compound	symmetry	system	theory	remark	result	expt.
Cd3SbBr2Cl	Pm	-	DD-PBE0	-	calculated electronic band gap 1.83 eV	-
orthorhombic LaGe5	Immm, no. 71	(100) in-plane biaxial strain of +0.75%	DFT-PBEsol	-	mean atomic volume 20.7 Å³ per atom	-
monoclinic MgAgGaS3	Cm, no. 8	-	r²SCAN0	-	mean atomic volume 21.8 Å³ per atom	-
trigonal RbNaHgF6	P312, no. 149	-	WC	doubtful: it includes the strain energy of another functional's geometry	heat of formation -1.74 eV atom⁻¹	-
SiSn	Pmma	at 8 GPa	DFT-PBEsol	-	mean atomic volume 24.0 Å³ per atom	-
monoclinic ordered In0.5Al0.5Se	Cc, no. 9	-	DFT-PBEsol	-	hole effective mass (harmonic mean over directions) 0.509 mₑ; isotropic shear modulus μ (Hill approximation) 14.66 GPa; polycrystalline Young's modulus (Hill) 37.09 GPa; Poisson's ratio (Voigt–Reuss–Hill average) 0.265; longitudinal sound velocity vl (polycrystalline) 3.085 km/s	-
Y2O2Te	I4/mmm	-	hybrid DFT (HSE06)	-	calculated minimum direct band gap 3.039 eV	-
cubic HfNb3C4	Pm-3m, no. 221	-	DFT-PBEsol	-	lowest zone-center optical phonon frequency (negative if imaginary) 185.2 1/cm	-
MgWS4	P2/c	-4.5% biaxial strain in the (100) plane	DFT (r2SCAN)	-	longest W–neighbour distance in the first coordination sphere 2.532 angstrom; perpendicular strain ε⊥ along the (100) normal 5.116 %	-
trigonal Ba3SrNb2O9	P-3m1, no. 164	(0001) in-plane biaxial strain of +1.2%	DFT (r2SCAN)	-	perpendicular strain ε⊥ along the (0001) normal -1.472 %	-
M'-lutetium orthotantalate	P2/c, no. 13	(100) in-plane biaxial strain of -2.4%	DFT-PBEsol	-	low-frequency dielectric constant 17.8	unstrained LuTaO4 (M'-type fergusonite, P2/a, P2/c): static permittivity = 16.2 (ceramic, 300 K, infrared reflectivity fit)
monoclinic POF	P2_1, no. 4	-	DD-RSH-CAM	-	calculated electronic band gap 7.56 eV	-
scrutinyite (plumbic oxide)	-	[100] axis strained uniaxially by -0.5%	DFT (r2SCAN)	-	mean atomic volume 13.7 Å³ per atom	unstrained PbO2 (Pbcn): volume = 13.49 Å³/atom (diffraction)
trigonal MgCd2S3	P-3m1, no. 164	(0001) in-plane biaxial strain of +4.5%	DFT (r2SCAN)	-	E_strained − E_unstrained 33.98 meV/atom; average in-plane stress (σxx + σyy)/2 (tensile > 0) 5.891 GPa	-
tetragonal RhAg2Zn4	I4/mmm, no. 139	-	DFT (LDA)	doubtful: it includes the strain energy of another functional's geometry	heat of formation -0.13 eV atom⁻¹	-
rhombohedral AgCl3	R-3m, no. 166	-	DFT (r2SCAN)	-	mean atomic volume 26.4 Å³ per atom	-